According to PBEsol+DMFT at 600 K with a fixed double counting, paramagnetic, ZrCo4Ge2 (P4_2/mnm, tetragonal) (double counting: fixed, kelvin: 600) has a band gap of the paramagnetic state from DMFT of 0.0 eV, a DMFT mass enhancement 1/Z of 1.6, a DMFT-calculated electronic heat capacity coefficient per f.u. of 41.7 mJ/(mol K²), a maximum persistent local magnetic moment along one axis in the paramagnetic state (DMFT) of 0.4 μ_B and a maximum instantaneous local moment along a single axis (DMFT) of 1.49 μ_B.

When MgMoO4 (C2/m) is measured, the volume is 13.23 Å³/atom (293 K, diffraction). At the r2SCAN meta-GGA level, MgMoO4 (Cmcm) shows a cell volume per atom of 13 Å^3/atom.

When HgTe (F-43m) is measured, the formation enthalpy is -33.9 kJ/mol (298 K). At the r²SCAN+rVV10 level, HgTe (Pnma, orthorhombic) shows a formation enthalpy of -0.1 eV per atom.

At the r²SCAN+rVV10 level, TlBaI3 (Cmcm, orthorhombic) shows a formation enthalpy of -1.5 eV per atom.

At the r²SCAN+U+rVV10 level, ZnMnCl4 (Fdd2, orthorhombic) shows a volumetric mass density of 3.42 g cm⁻³ and an energy relative to the most stable decomposition products of 38 meV per atom.

According to r²SCAN+U, NiMnAc2O6 (Fm-3m, cubic) has a formation enthalpy of -2.8 eV per atom.

According to r2SCAN meta-GGA, LiCuGa2 (Fm-3m) has a magnetic moment per atom of 0.0 μB per atom.

According to r2SCAN meta-GGA, SrTi2O2F4 (I4/mmm, tetragonal) (remark: the magnetic order is undecided) has a maximum atomic magnetic moment μ_max of 0.34 μ_B, a saturation magnetic polarisation Js of 0.10 T, an abs(P(EF)) of 72 % and an energy change from FM to the most stable non-FM ordering of 0.0 meV per magnetic atom.

According to r2SCAN meta-GGA, BaCu2P4 (Cmce, orthorhombic) has a formation enthalpy of -0.5 eV per atom.

According to r2SCAN meta-GGA, BHS (Cc, monoclinic) has a magnetic moment per atom of 0.0 μB per atom.

At the r2SCAN meta-GGA level, Ce2RhPt4Si3 (P4/nmm, tetragonal) shows a volumetric mass density of 11.62 g cm⁻³, an energy relative to the most stable decomposition products of 55 meV per atom, a cohesive energy Ec of 6.13 eV per atom and a density of states at the Fermi level of 0.75 per eV per atom.

According to r2SCAN meta-GGA, Cs2PdClF3 (Amm2, orthorhombic) has a computed band-gap energy of 2.2 eV.

At the r2SCAN meta-GGA level, BiMg2O2(PO4) (Cmcm, orthorhombic) shows a computed band-gap energy of 4.3 eV.

According to r2SCAN meta-GGA, FeRhAl2 (I4/mmm, tetragonal) has a volumetric mass density of 6.81 g cm⁻³, a cohesive energy Ec of 5.00 eV per atom and a density of states at the Fermi level of 0.225 per eV per atom.

In the lab, NaSbS2 (β, NaCl type, high-temperature modification, Fm-3m) shows a density of 3.54 g/cm³ (directly measured, not X-ray density). At the r2SCAN meta-GGA level, monoclinic NaSbS2 shows a volumetric mass density of 3.56 g cm⁻³, an energy relative to the most stable decomposition products of -55 meV per atom and a cohesive energy Ec of 3.19 eV per atom.

At the r2SCAN meta-GGA level, Pb3TeO4I2 (Amm2) shows a formation enthalpy of -1.1 eV per atom.

According to r²SCAN+rVV10, SrLu2O2F4 (Aea2, orthorhombic) has a magnetic moment per atom of 0.0 μB per atom.

According to DFT (PBE), GdV2B6 (Immm, orthorhombic) has a modulus of rigidity of 177 GPa and an elastic modulus (E) of 418 GPa.

At the r²SCAN+U level, Rb2KCrO4 (P-1, triclinic) shows a formation enthalpy of -2.0 eV per atom.

According to r²SCAN+rVV10, TlAuSe (Cmcm, orthorhombic) has a cell volume per atom of 28 Å^3/atom.

At the r2SCAN meta-GGA level, PrMn2Sb3O12 (P2, monoclinic) shows a formation enthalpy of -2.0 eV per atom.

According to r²SCAN+rVV10, LiV2F7 (C222_1, orthorhombic) has a formation enthalpy of -3.3 eV per atom.

At the evGW0 level, Be2B2O5 (P2_1, monoclinic) shows a computed band-gap energy of 11.9 eV.

At the r2SCAN meta-GGA level, RbK2O(NO2) (I4cm, tetragonal) shows a volumetric mass density of 2.63 g cm⁻³, an energy relative to the most stable decomposition products of 32 meV per atom and a cohesive energy Ec of 3.30 eV per atom.